Calculated properties

LAK run on Al6N5P [Cm] (remark: doubtful: it includes the strain energy of another functional's geometry) finished: formation energy from the elements = -1.25 eV/atom
RPBE run on CoPd [P3m1] (remark: doubtful: it includes the strain energy of another functional's geometry) finished: formation energy from the elements = 0.06 eV/atom
LDA run on ordered GaTe0.25Se0.5S0.25 [P3m1] finished: formation energy from the elements = -0.52 eV/atom
PBE+D2 run on SbB5N6 [Amm2] (remark: doubtful: it includes the strain energy of another functional's geometry) finished: formation energy from the elements = -0.34 eV/atom
PBE run on K5AuPBi [P6_3mc] (remark: doubtful: it includes the strain energy of another functional's geometry) finished: formation energy from the elements = -0.43 eV/atom
PBE run on cubic potassium manganese fluoride (remark: doubtful: it includes the strain energy of another functional's geometry) finished: formation energy from the elements = -2.86 eV/atom
LDA run on TiRhCoAl [P4mm] (remark: doubtful: it includes the strain energy of another functional's geometry) finished: formation energy from the elements = -0.75 eV/atom
PBE run on ordered AlP0.875As0.125 [R3m] finished: formation energy from the elements = -0.61 eV/atom
PET-OMat-S (machine-learned potential) run on WMnS2Se2 [P3m1] (remark: doubtful: it includes the strain energy of another functional's geometry) finished: formation energy from the elements = -0.54 eV/atom
PBE run on Mo8CoSi2Sb4 [I-42m] finished: formation energy from the elements = 0.00 eV/atom
PBE run on SnGeSiN4 [Pm] (remark: doubtful: it includes the strain energy of another functional's geometry) finished: formation energy from the elements = -0.07 eV/atom
PET-OMat-S (machine-learned potential) run on CoIr3Ge2Si2 [P4mm] finished: formation energy from the elements = -0.24 eV/atom
PBEsol run on Ti2MoCN2 [Imm2] finished: formation energy from the elements = -1.22 eV/atom
r2SCAN run on diplatinum silicide [Fm-3m] finished: formation energy from the elements = -0.76 eV/atom [measured: Pt2Si (I4/mmm): formation enthalpy = -190 kJ/mol (298.15 K, calorimetry)]
SevenNet-l3i5 (machine-learned potential) run on nickel nitride [P6_322] finished: formation energy from the elements = 0.00 eV/atom
WC run on ordered InP0.4As0.4Sb0.2 [Imm2] (remark: doubtful: it includes the strain energy of another functional's geometry) finished: formation energy from the elements = -0.15 eV/atom